Calculated properties

DFT-PBEsol predicts that a sheet of Bi2CaS4 has a calculated max. energy gap near E_F of 1.575 eV and a calculated energy gap between occupied and unoccupied states of 1.575 eV.
DFT-PBEsol gives a sheet of Ge2O3 a calculated max. energy gap near E_F of 3.674 eV and a calculated energy gap between occupied and unoccupied states of 3.674 eV.
hybrid DFT (HSE06) predicts that a V_Cd× center (site 4 of 4) in Cd4Mg3S6Se (space group #8) (28-atom cell) has a calculated max. energy gap near E_F of 1.765 eV, a calculated energy gap between occupied and unoccupied states of 0.548 eV, a total magnetic moment per cell of 2 μB and a largest on-site spin moment of 0.432 μB.
rMS-RPBEl predicts that an Er_Nb center in monoclinic wolframite NbO4Sc (1 in 4) has a calculated max. energy gap near E_F of 2.712 eV and a calculated energy gap between occupied and unoccupied states of 0.000 eV. Experimentally, undoped NbO4Sc (monoclinic wolframite-type, P2/c) has a band gap of 4.8 eV (powder, UV-vis diffuse reflectance).
hybrid DFT (HSE06) gives a neutral Se interstitial in Sr3SeF3 (space group R-3) (28-atom cell) a calculated max. energy gap near E_F of 2.116 eV and a calculated energy gap between occupied and unoccupied states of 1.286 eV.
DD-RSH-CAM predicts that Mn substituting for Fe in NaFeO2 (space group Pc) (1 in 8) has a calculated max. energy gap near E_F of 4.339 eV, a calculated energy gap between occupied and unoccupied states of 4.339 eV, a total magnetic moment per cell of 1 μB and a largest on-site spin moment of 4.184 μB.
r2SCAN+SOC gives a Se_i× center in ordered Hg0.4Zn0.6Se (space group #8) (30-atom cell) a calculated max. energy gap near E_F of 0.329 eV and a calculated energy gap between occupied and unoccupied states of 0.329 eV.
CAM-B3LYP predicts that a Hf_Nb center in monoclinic LaNbO4 (1 in 4) (remark: doubtful) has a calculated max. energy gap near E_F of 3.988 eV and a calculated energy gap between occupied and unoccupied states of 3.988 eV. Experiment gives LaNbO4 (C2/c) an optical gap of 4.35 eV (from a fit that allows for excitons, at an unstated temperature, by diffuse reflectance, on a powder).
DFT (r2SCAN) gives a Ni_Zr center in monoclinic O2Zr (space group #14) (1 in 8) a calculated max. energy gap near E_F of 2.647 eV and a calculated energy gap between occupied and unoccupied states of 1.241 eV. In the lab, undoped O2Zr (P21/c) shows a band gap of 5.5 eV.
hybrid DFT (HSE06) predicts that O11SrTa4 (space group #182) has a calculated max. energy gap near E_F of 5.096 eV and a calculated energy gap between occupied and unoccupied states of 5.096 eV.
hybrid DFT (HSE06) predicts that a V_O× center (site 2 of 8) in Cd3Ga2GeO8 (space group #8) (28-atom cell) has a calculated max. energy gap near E_F of 1.330 eV and a calculated energy gap between occupied and unoccupied states of 1.330 eV.
hybrid DFT (HSE06) predicts that a Ba_Ca center in scheelite CaO4W (25% Ba) has a calculated max. energy gap near E_F of 5.949 eV and a calculated energy gap between occupied and unoccupied states of 5.949 eV.
GW (G0W0@r2SCAN) predicts that tetragonal AgInSe2 has a calculated max. energy gap near E_F of 0.457 eV and a calculated energy gap between occupied and unoccupied states of 0.457 eV. As measured, it has a band gap of 1.24 eV (chalcopyrite).
r2SCANh gives a Sc_Ba center in 2H-BaNiO3 (1 in 6) a calculated max. energy gap near E_F of 2.514 eV, a calculated energy gap between occupied and unoccupied states of 2.514 eV, a total magnetic moment per cell of 1 μB and a largest on-site spin moment of 0.902 μB.
DFT (r2SCAN) gives a Zn_Cu center in chalcopyrite BCuS2 (10% Zn) a calculated max. energy gap near E_F of 1.849 eV and a calculated energy gap between occupied and unoccupied states of 0.000 eV. In the lab, BCuS2 (I-42d) shows an optical gap of 3.61 eV (at an unstated temperature, by diffuse reflectance, on a powder).
r2SCAN+D3(BJ)-ATM gives a Se_N center in AgCNS (space group #58) (25% Se) (remark: doubtful) a calculated max. energy gap near E_F of 0.705 eV. Measurements on AgCNS (C2/c) find a band gap of 3.4 eV (powder, nanostructure, diffuse reflectance).
hybrid DFT (HSE06) gives La3O6Y (space group #148) a calculated max. energy gap near E_F of 5.382 eV and a calculated energy gap between occupied and unoccupied states of 5.382 eV.
hybrid DFT (HSE06) predicts that a V_Mn× center in a sheet of MnS2 (36-atom cell) has a calculated max. energy gap near E_F of 0.244 eV, a calculated energy gap between occupied and unoccupied states of 0.130 eV, a total magnetic moment per cell of 29 μB and a largest on-site spin moment of 3.449 μB.
r2SCAN+D3(BJ) predicts that a Na_Rb center in Br4KPdRb (space group #47) (1 in 8) has a calculated max. energy gap near E_F of 1.414 eV and a calculated energy gap between occupied and unoccupied states of 1.414 eV.
hybrid DFT (HSE06) gives a Cl_Se center (next to 2 Hf and 1 Te) in a sheet of HfSe4Te (1 in 24) a calculated max. energy gap near E_F of 1.376 eV and a calculated energy gap between occupied and unoccupied states of 0.000 eV.
BEEF-vdW gives BaCuScTe3 (space group #63) a calculated max. energy gap near E_F of 0.325 eV and a calculated energy gap between occupied and unoccupied states of 0.325 eV.
hybrid DFT (HSE06) gives an Al_Si center in C4Hf2SiZr (space group #156) (1 in 4) a calculated max. energy gap near E_F of 1.375 eV, a calculated energy gap between occupied and unoccupied states of 0.153 eV, a total magnetic moment per cell of 1 μB and a largest on-site spin moment of 0.200 μB.
vdW-DF2 predicts that S substituting for Se in NbSeI3 (space group C2/c) (1 in 8) has a calculated max. energy gap near E_F of 0.632 eV and a calculated energy gap between occupied and unoccupied states of 0.632 eV.
r2SCAN+D3(BJ)-ATM predicts that a Ge_In center in ordered LiIn0.5Ga0.5S2 (space group #82) (1 in 4) has a calculated max. energy gap near E_F of 1.761 eV and a calculated energy gap between occupied and unoccupied states of 0.039 eV.
hybrid DFT (HSE06) gives Al substituting for Ge in Ca2SnGeSe4 (space group P2/m) (1 in 4) a calculated max. energy gap near E_F of 1.019 eV and a calculated energy gap between occupied and unoccupied states of 0.000 eV.
hybrid DFT (HSE06) predicts that a Li_Ge center in rutile GeO2 (1 in 8) has a calculated max. energy gap near E_F of 2.149 eV, a calculated energy gap between occupied and unoccupied states of 0.000 eV, a total magnetic moment per cell of 3 μB and a largest on-site spin moment of 0.567 μB. Experiment gives undoped GeO2 (rutile, P42/mnm) a band gap of 4.68 eV.
hybrid DFT (HSE06) predicts that a Ti_Sc center in GaInN3Sc (space group #164) (1 in 8) (remark: doubtful: the run may have ended in a false, metastable or unconverged electronic or spin state) has a calculated max. energy gap near E_F of 2.106 eV, a calculated energy gap between occupied and unoccupied states of 0.000 eV, a total magnetic moment per cell of 0.500 μB and a largest on-site spin moment of 0.309 μB.
hybrid DFT (HSE06) predicts that a neutral Te vacancy (4-fold site) in RbTbCdTe3 (space group Cmcm) (36-atom cell) (remark: not the ground state; doubtful: the k-points may have missed a band edge, or a crossing of bands) has a calculated max. energy gap near E_F of 2.271 eV and a calculated energy gap between occupied and unoccupied states of 2.271 eV.
hybrid DFT (HSE06) gives a Cu_i× center in ordered Y3Sc0.5Al0.5N4 (space group #166) (48-atom cell) a calculated max. energy gap near E_F of 1.122 eV and a calculated energy gap between occupied and unoccupied states of 0.000 eV.
hybrid DFT (HSE06) predicts that S substituting for N (site 4 of 6) in ScGa2Al3N6 (space group P3m1) (1 in 18) (remark: doubtful: the cell isn't fully relaxed) has a calculated max. energy gap near E_F of 2.391 eV, a calculated energy gap between occupied and unoccupied states of 0.705 eV, a total magnetic moment per cell of 1 μB and a largest on-site spin moment of 0.053 μB.
evGW0@r2SCAN gives a Bi_Zn center in B3KO6Zn (space group #2) (1 in 4) (remark: doubtful) a calculated max. energy gap near E_F of 3.773 eV.
r2SCANh gives In2GaAl5N8 (space group Cm) a calculated max. energy gap near E_F of 3.107 eV and a calculated energy gap between occupied and unoccupied states of 3.107 eV.